Calculated properties

Compound & Space group & Case & experiment & Theory & Remark & Result \\
\hline
Ta4CoSi & #97 & - & - & PBEsol & - & elastic stiffness coefficient c33 369.4 GPa; elastic stiffness coefficient c44 108.4 GPa; isotropically averaged Drude plasma energy 3.073 eV; intraband plasma frequency ωp (E ∥ ab) 3.104 eV; intraband plasma frequency ωp (E ∥ c) 3.009 eV; ρ × λ (directional average) 13.45 10⁻¹⁶ Ω m² \\
HfZrTaNb5S12 & #1 & - & - & TPSS & - & electron effective mass m* 0.52 m_0 \\
InGaB2N4 & I-42m & - & - & PBEsol & - & elastic stiffness coefficient c13 167.5 GPa; elastic stiffness coefficient c33 446.6 GPa; elastic stiffness coefficient c44 157.7 GPa; polycrystalline Poisson's ratio ν (Hill average) 0.255; hardness (Vickers, empirical estimate) 21.13 GPa; vL (polycrystal) 8.453 km s⁻¹ \\
WNi6In & #123 & - & - & r2SCAN & - & average DOS within approximately ±0.2 eV of the Fermi level 0.810 states/eV per atom \\
NbVN2 & Pmc21 & - & - & r2SCAN & - & density 7.340 g/cm³; average nearest-neighbor distance 2.129 Å; a-axis length 2.766 Å; b lattice parameter 5.695 Å; c-axis lattice parameter 4.936 Å; average distance from the V site to its 6 nearest neighbors 2.118 Å \\
OsGa3 & #136 & biaxial ε∥ = -1.2%, (001) plane & - & r2SCAN & - & elastic strain energy 3.964 meV/atom; direction-averaged in-plane stress σip (positive for tension) -3.028 GPa \\
NiSi2P3 & #44 & +1% [100] uniaxial strain & - & PBEsol & - & atomic volume 17 Å^3/atom \\
InGaAl2N4 & P-42m & +2% biaxial strain in the (001) plane, other dimensions held & - & HSE06 & - & theoretical energy gap 2.9 eV \\
Mg3ZnO4 & #156 & +2% [0001] uniaxial strain & - & LMBJ & - & theoretical energy gap 4.0 eV \\
HfZrSnS6 & R3 & at 2 GPa & - & r²SCAN+D3(BJ) & - & atomic volume 22 Å^3/atom \\
In2Al2N3Sb & Pm & +1.5% biaxial strain in the (100) plane & - & PET-OMat-S (machine-learned potential) & - & lowest zone-center optical phonon frequency (negative if imaginary) 65.91 1/cm \\
CaO2 & Pna21 & -2% biaxial strain in the (001) plane & - & r2SCAN & - & atomic volume 12 Å^3/atom \\
BiAlF6 & #148 & - & - & LDA & doubtful & mh* (harmonic average over directions) 5.831 m_0 \\
LiTiPtIn & #216 & - & - & LDA & - & formation energy per atom -0.7 eV per atom \\
K3LuBi2O8 & #164 & - & - & LDA & - & electron effective mass m* 0.36 m_0 \\
AlTe (aluminum monotelluride) & #166 & R-3m symmetry prior to optimization & - & HSE06+D3(BJ) & - & theoretical energy gap 1.6 eV \\
B3 beryllium selenide & - & - & band gap 4.3 eV (adamantine, 300 K) & HSE06 & - & theoretical energy gap 3.5 eV \\
InGaAl2P4 & #115 & - & - & PET-OMAD-S (machine-learned potential) & - & B0 77 GPa \\
Cd2HgZnSe3S & Pmm2 & - & - & DD-r²SCANH & - & theoretical energy gap 1.4 eV \\
ScRhPd2 & #123 & - & - & PBEsol+DMFT & - & largest local d moment surviving at long times in the paramagnet 0.156 μ_B; maximum equal-time d-shell moment 1.175 μ_B; quasiparticle mass renormalization 1.103 \\
ScLaInSn & #216 & - & - & PET-OMat-S (machine-learned potential) & without LO-TO splitting & top zone-centre optical mode 131 1/cm \\
CdZn3O4 & R-3m & - & - & PBEsol & - & shear modulus (VRH average) 59.93 GPa; E_Hill 161.3 GPa; elastic stiffness coefficient c11 254.8 GPa; elastic stiffness coefficient c12 138.4 GPa; elastic stiffness coefficient c13 126.2 GPa \\
BaRh2Sn & #166 & -0.75% [0001] uniaxial strain & - & r2SCAN & - & mean strain normal to the load axis 0.083 % \\
Bi3AsS6 & R3m & - & - & evGW0@r²SCAN & - & theoretical energy gap 0.9 eV \\
Sc3As2S & #71 & biaxial ε∥ = -2%, (100) plane & - & MS0 & - & atomic volume 19 Å^3/atom \\
ScIn2AlN4 & #10 & - & - & TM & - & formation energy per atom -0.7 eV per atom \\
Ac4N2TeSeI2 & #8 & - & - & r2SCAN & - & total (electronic + ionic) dielectric constant 14 \\
V8Se3S & #107 & - & - & vdW-DF3-opt1 & - & atomic volume 15 Å^3/atom \\
CaF2 & Fm-3m & - & volume 13.59 Å³/atom (298 K, diffraction) & HSE06 & - & atomic volume 14 Å^3/atom \\
In2Ga6Se7S & #156 & - & - & optB86b-vdW & - & electron effective mass m* 0.12 m_0 \\
Sr2Au3Ga & #25 & - & - & r²SCAN+rVV10 & - & average DOS within approximately ±0.2 eV of the Fermi level 0.573 states/eV per atom \\
NaAgF2 & P63/mmc & - & - & r²SCAN+rVV10 & - & electron effective mass m* 0.58 m_0 \\